[DFT (PBE)] AgCu₂Sn, (100) thin film, roughly 9 angstroms thick, using the ordered phase's crystallographic axes, outermost tin atoms replaced by aluminum: work function Φ = 4.6 eV
[HSE06@PBE] orthorhombic tridymite (SiO2) in C2221, (110) surface, 8.7 Å film: computed Eg = 7.0 eV; vs lab value: bulk SiO2 (amorphous, fused silica): band gap = 8.9 eV
[DFT (PBEsol)] Bi3SbSe2Te4 in Cm, (010) surface, 8.6 Å film: average nearest-neighbor distance = 2.801 angstrom, geometric slab thickness excluding atomic radii = 6.743 angstrom, smallest interatomic separation = 2.690 angstrom
[HSE06@PBE] hexagonal Mg₂PBr in P-6m2, #187: computed Eg = 1.6 eV
[optB88-vdW] monoclinic BiInSe₃ in C2/m, #12, two-dimensional crystal, 2-layer-thick film: computed Eg = 0.5 eV; vs lab value: BiInSe3 (alloy, R-3m): band gap = 0.85 eV (film, optical)
[DFT (PBEsol)] monoclinic ordered Sn₀.₅Si₀.₅O₂ in C2, #5: electron effective mass = 0.63 m0
[optB88-vdW] rock-salt indium mononitride in Fm-3m, #225: cell volume per atom = 13 Å³/atom; vs lab value: InN (P63mc): volume = 15.39 Å³/atom (diffraction)
[PBE+D3(BJ)] rhombohedral ReSTe in R3m, #160: formation energy = -0.1 eV per atom
[DFT-LDA] trigonal Nb₄CP₃ in P3m1, #156, neutral carbon monovacancy (V_C) (site 2 of 2), vs. pure elements, 48 atoms/cell: defect formation enthalpy ΔHf = 2.2 eV
[DFT (PBEsol)] SnPb₃S₂Se₂, two-dimensional crystal (remark: doubtful): valence band maximum below the vacuum level = 4.5 eV
[DFT (PBE)] tetragonal NaYBi in I4/mmm, #139, substitutional magnesium on the bismuth site (Mg_Bi), doped with 10% magnesium: unit-cell parameter a = 4.473 angstrom, lattice parameter c = 17.72 angstrom, mean dopant-site bond length (CN = 9) = 3.304 angstrom, volumetric strain based on volume per atom = 0.032 %
[DFT (PBEsol)] hexagonal titanium monoarsenide in P6₃/mmc, #194, neutral arsenic monovacancy (V_As) (site 1 of 2), 32-atom simulation cell: mean outward relaxation of the nearest neighbours around the defect = -0.021 angstrom, largest displacement magnitude among host-lattice atoms = 0.068 angstrom